Calculated properties

| Crystal | Space group | System | Theory | Result | lab value |
|---|---|---|---|---|---|
| Sc2GaAlN4 | P4/mmm | - | DFT (PBEsol) | bulk modulus B0 218 GPa | - |
| Sb2InGaS6 | R3 | - | SCAN+rVV10 | enthalpy of formation -0.5 eV/atom | - |
| InGaV2O8 | C2/m | - | DFT (PBEsol) | V/N 13 Å^3/atom | - |
| CuO | R3m | - | DFT (PBEsol) | lowest optical-branch frequency at the BZ center (negative for an imaginary mode) 56.71 1/cm | - |
| CaWO4 | I41/a | +1% uniaxial strain along [001] | optB88-vdW | calculated band gap Eg 3.9 eV | - |
| 8H-SiC | P6_3mc | - | DFT-LDA | V/N 10 Å^3/atom | volume 10.34 Å³/atom (8-layer polytype, diffraction) |
| Ag3PS4 | Pmn2_1 | - | DFT-LDA | V/N 20 Å^3/atom | volume 21.32 Å³/atom (diffraction) |
| L12 Pd3Sn | Pm-3m | +1.2% biaxial strain in the (001) plane | r2SCAN meta-GGA | V/N 16 Å^3/atom | unstrained Pd3Sn (Pm-3m): volume 15.71 Å³/atom (diffraction) |